First-principles data

| formula | space group | system | method | calculated Eg (direct) [eV] | measured |
|---|---|---|---|---|---|
| HfZrGeSiO8 | I-4 | +1.6% biaxial strain in the (001) plane | HSE06@PBE | 6.015 | - |
| As2SeS2 | - | sheet | MS2 | 2.647 | - |
| titanium dioxide | Fd-3m | +3% (001) biaxial strain | GFN1-xTB (tight binding) | 3.075 | unstrained TiO2 (anatase, I41/amd): smallest direct gap 3.98 eV (experiment quoted from earlier work) |
| lutetium pyrosilicate | Fd-3m | ε_[110] = +1%, uniaxial | r2SCAN | 5.862 | unstrained Lu2Si2O7 (C2/m): optical gap 7.15 eV (10 K, exciton peak in synchrotron VUV luminescence excitation) |
| GeSiN2O | P2_1 | +1.5% (100) biaxial strain | PBE | 3.390 | - |
| SrC2N2Se2 | C2/c | keeping the SrC2N2S2 lattice | HSE06@PBE | 4.337 | - |
| GeBi2Te4 | - | ultrathin sheet | HSE06@PBE | 1.502 | - |
| MgCdSSe | P3m1 | - | vdW-DF-cx | 1.556 | - |
| HfZrO4 | P4/nbm | - | HSE06@PBE | 5.744 | - |
| In4TeSeS2 | - | sheet | PBEsol | 1.335 | - |
| gallium phosphate | I-4 | ε_[110] = +2.4%, uniaxial | rSCAN | 5.701 | unstrained GaPO4 (P3121): band gap 7.1 eV |
| CsCl-type cesium iodide | Pm-3m | at 2 GPa | GW (G₀W₀@PBE) | 5.828 | CsI (Pm-3m) at ambient pressure: band gap 6.4 eV (host lattice of activated phosphor) |
| strontium hydride fluoride | F-43m | -0.75% (001) biaxial strain | GW (G₀W₀@PBE) | 7.558 | - |
| AsTaO4 | Cmmm | at 3 GPa | LDA | 0.956 | - |
| ordered GeS0.5Te0.5 | Cm | ε_[100] = +2.4%, uniaxial | HSE06 | 1.062 | - |
| ZnSiO3 | C2/m | +2% uniaxial strain along [010] | HSE06@PBE | 4.564 | - |
| K2NiF4-type ZrBa2S4 | - | +1% (001) biaxial strain | HSE06@PBE | 1.802 | - |
| cubic rubidium lead bromide | - | keeping the CsPbBr3 lattice | GLLB-SC | 2.978 | - |
| hexagonal WSi2 | P6222 | -4.5% biaxial strain in the (0001) plane, other dimensions held | r2SCAN | 0.894 | - |
| 2H-Si0.5Ge0.5 | - | - | GW (G₀W₀@PBE) | 0.886 | - |
| PbSnSi2O8 | Imm2 | at 5 GPa | PBE0@PBE | 3.941 | - |
| Al5NP2As2 | R3m | - | HSE03 | 0.549 | - |
| yttrium tantalate | C2/m | keeping the ScTaO4 lattice | AM05 | 4.311 | unstrained YTaO4 (C2/c): band gap 5.0 eV (transmittance) |
| ZnCdSSe | P-6m2 | - | PBE+rVV10L | 1.140 | Cd0.5Zn0.5S0.5Se0.5 (wurtzite, P63mc): band gap 2.43 eV (film, 300 K, optical transmission) |